Benchmark for NdPt3B (P4mm)

Volume: lab: 16.06 Å³/atom (diffraction) | calculated: GGA-PBE 16.69 Å³/atom; r²SCAN 16.42 Å³/atom